{"formula": "Heusler NbCo2Al", "case": "+1.6% biaxial strain in the (001) plane, other dimensions held", "xc": "GGA-PBEsol", "N(E) within ~0.2 eV of E_F [states/eV per atom]": 0.330, "avg. Fermi velocity v_F [10⁵ m/s]": 3.192, "spin polarization ratio near the Fermi energy [%]": 65.21, "highest spin moment of any atom [μ_B]": 1.031, "elastic strain energy [meV atom⁻¹]": 9.243, "⟨σ_∥⟩ (tension positive) [GPa]": 6.982, "measured": "unstrained NbCo2Al (Fm-3m): ordered moment 0.67 μB (for Co)"}
{"formula": "Ni4Ag", "sg": "Immm, orthorhombic", "xc": "EAM (force field)", "average volume per atom [Å^3/atom]": 12.6}
{"formula": "Ti2W", "sg": "C2/m, monoclinic", "xc": "r²SCAN", "remark": "without LO-TO splitting", "highest Γ-point phonon frequency [cm⁻¹]": 255}
{"formula": "ScAsS2", "sg": "C2/c", "xc": "r²SCAN", "formation enthalpy [eV/atom]": -1.14}